{"compound": "tetragonal Hf2Ag", "space_group": "I4/mmm", "method": "RPBE", "density of states within about 0.2 eV of the Fermi level [states/eV per atom]": 0.418, "mean Fermi velocity [10⁵ m/s]": 4.526}
{"compound": "orthorhombic WRuO4", "space_group": "Cmmm", "system": "-0.75% biaxial strain in the (100) plane", "method": "DFT (PBEsol)", "longest distance from O to its first shell of neighbours [Å]": 2.011, "strain normal to the (100) plane [%]": 0.283}
{"compound": "rhombohedral Al4NPSb2", "space_group": "R3m", "method": "DFT (r2SCAN)", "density of states within about 0.2 eV of the Fermi level [states/eV per atom]": 0.170}
{"compound": "rhombohedral MgNiO2", "space_group": "R-3m", "method": "DFT (PBEsol)", "volume [Å³ per atom]": 9}
{"compound": "rhombohedral antimony", "space_group": "R-3m", "system": "+2% uniaxial strain along [11-20]", "method": "DFT (PBE)", "energy relative to the unstrained cell [meV/atom]": 2.221, "uniaxial stress, positive in tension [GPa]": 1.176}
{"compound": "trigonal ordered In0.25Ga0.25Al0.5P", "space_group": "P3m1", "system": "P3m1 order with 10% unlike pairs", "method": "hybrid DFT (HSE06)", "computed band gap [eV]": 1.9}
{"compound": "germanium monosulfide", "system": "2D sheet", "method": "revPBE", "remark": "doubtful", "electron effective mass [electron masses]": 0.54}
{"compound": "triclinic Na4NiTeO6", "space_group": "P-1", "method": "DFT (r2SCAN)", "magnetic moment [μB per atom]": 0.2}
{"compound": "tetragonal PbAl2HfO6", "space_group": "P4/mmm", "method": "DFT (PBEsol)", "density [g/cm³]": 8.833, "mean distance to the nearest neighbour [Å]": 1.979, "lattice constant a [Å]": 3.681, "lattice constant c [Å]": 7.434, "mean distance from the Pb site to its 12 nearest neighbours [Å]": 2.748}
{"compound": "monoclinic ordered W0.25Mo0.75S1.5Se0.5", "space_group": "Cm", "system": "+4.5% biaxial strain in the (100) plane", "method": "HSE06@PBE", "computed band gap [eV]": 0.7}
{"compound": "monoclinic ordered CdTe0.25Se0.25S0.5", "space_group": "Cm", "method": "DFT (PBEsol)", "volume [Å³ per atom]": 28}
{"compound": "monoclinic bismuth antimonate", "space_group": "P21/c", "system": "-3% biaxial strain in the (001) plane", "method": "PBE+D3(BJ)", "computed band gap [eV]": 1.5}
{"compound": "orthorhombic silica", "space_group": "C2221", "system": "-2% biaxial strain in the (001) plane", "experiment": "unstrained SiO2 (C2221): volume 15.08 Å³/atom (diffraction)", "method": "DFT (r2SCAN)", "volume [Å³ per atom]": 14}
{"compound": "cubic LiMgPdSn", "space_group": "F-43m", "method": "DFT (r2SCAN)", "remark": "without LO-TO splitting", "highest zone-center phonon [cm⁻¹]": 348}
{"compound": "monoclinic PbGe5", "space_group": "C2/m", "system": "+3% uniaxial strain along [100]", "method": "WC", "volume [Å³ per atom]": 26}
{"compound": "tetragonal NbCo2Al", "space_group": "P4/mmm", "method": "DFT (PBE)", "remark": "doubtful: it includes the strain energy of another functional's geometry", "formation energy [eV per atom]": -0.2}
{"compound": "GeSiO4", "space_group": "P63mc", "method": "DFT (r2SCAN)", "lattice constant a [Å]": 5.415, "lattice constant c [Å]": 8.835, "density [g/cm³]": 2.438, "mean distance to the nearest neighbour [Å]": 1.621}
{"compound": "cubic Cu4InBi", "space_group": "F-43m", "method": "WC", "formation energy [eV per atom]": 0.1}
{"compound": "monoclinic InGaAlN3", "space_group": "Cm", "method": "MACE-MPA-0 (machine-learned potential)", "formation energy [eV per atom]": -0.6}
{"compound": "half-Heusler MgCuSb", "space_group": "F-43m", "system": "+1.5% biaxial strain in the (001) plane, other dimensions held", "method": "WC", "density of states within about 0.2 eV of the Fermi level [states/eV per atom]": 0.149}
{"compound": "orthorhombic WVS4", "space_group": "Cmmm", "method": "DFT (PBE)", "remark": "doubtful", "largest spin moment on one atom [μB]": 0.393}
{"compound": "Ti2NbN3", "space_group": "I4/mmm", "method": "DFT (r2SCAN)", "volume [Å³ per atom]": 10}
{"compound": "trigonal LiTi3O6", "space_group": "P-3m1", "method": "MACE-MPA-0 (machine-learned potential)", "remark": "doubtful: it includes the strain energy of another functional's geometry", "formation energy [eV per atom]": -2.9}
{"compound": "cubic SrF2", "space_group": "Fm-3m", "system": "+2% biaxial strain in the (110) plane, other dimensions held", "method": "DFT-LDA", "computed band gap [eV]": 6.7}
{"compound": "WPtSi", "space_group": "Pnma", "method": "MACE-MPA-0 (machine-learned potential)", "remark": "doubtful: it relaxed to a cell whose proportions differ from the given one's by over 8%", "bulk modulus [GPa]": 249}
{"compound": "trigonal Ga3PSb2", "space_group": "P3m1", "method": "SCAN", "remark": "doubtful: it includes the strain energy of another functional's geometry", "formation energy [eV per atom]": -0.2}
{"compound": "orthorhombic tantalum pentoxide", "space_group": "Cmmm", "system": "+1% uniaxial strain along [010]", "method": "DFT (PBEsol)", "lowest optical phonon at the zone centre (negative if imaginary) [cm⁻¹]": 31.73}
{"compound": "rhombohedral Ge2C3", "space_group": "R3m", "system": "-0.75% biaxial strain in the (0001) plane", "method": "GFN1-xTB (tight binding)", "density of states within about 0.2 eV of the Fermi level [states/eV per atom]": 0.135}
{"compound": "orthorhombic ordered Cu3Sn0.5Si0.5", "space_group": "Pmm2", "system": "+2.4% uniaxial strain along [010]", "method": "AM05", "volume [Å³ per atom]": 13}
{"compound": "CoFe", "space_group": "C2/m", "method": "DFT-LDA", "remark": "doubtful: it includes the strain energy of another functional's geometry", "energy relative to the P21/m order [meV/atom]": -11.24}
{"compound": "trigonal ordered WSe1.75Te0.25", "space_group": "P3m1", "system": "-3.6% biaxial strain in the (0001) plane", "method": "GFN1-xTB (tight binding)", "energy relative to the unstrained cell [meV/atom]": 33.58, "mean in-plane stress, positive in tension [GPa]": -8.576}
{"compound": "tetragonal yttrium tantalate", "space_group": "P-4m2", "method": "DFT (PBE)", "hole mass (harmonic mean over directions) [m_e]": 1.396}